Calculated properties

We ran r²SCAN on the (11-20) surface of Hf2TiCN2 in P3m1 (7.9 Å film) and found that its calculated energy band gap is 0.00 eV.

When a sheet of WMoSe4 is calculated with LAK, the calculated energy band gap is 1.72 eV.

When a film, in (111) orientation, of Sn (around 8 Å in thickness) is calculated with r²SCAN, the calculated energy band gap is 0.00 eV.

In experiments on GaTe (P63/mmc), the smallest direct gap is 1.45 eV (film, optical transmission). We ran PBEsol+D3 on a freestanding sheet of hexagonal GaTe in P6_3/mmc (2-layer) and found that its calculated energy band gap is 0.78 eV.

When Ti2NbN3 (010) in Immm (6.5 Å thick film) is calculated with PBE, the calculated energy band gap is 0.00 eV.

In experiments on MgGeN2 (Pna21), the band gap is 4.28 eV (film, optical transmittance). When MgGeN2 (11-20) in R3m (8.0 Å thick film) is calculated with HSE06@PBE, the calculated energy band gap is 1.88 eV.

When PtNiSi2 (100) in Pmn2_1 (6.9 Å thick film) is calculated with PBEsol, the calculated energy band gap is 0.00 eV.

We ran PBEsol+D3(BJ) on a freestanding sheet of InAlSe2 and found that its calculated energy band gap is 1.56 eV.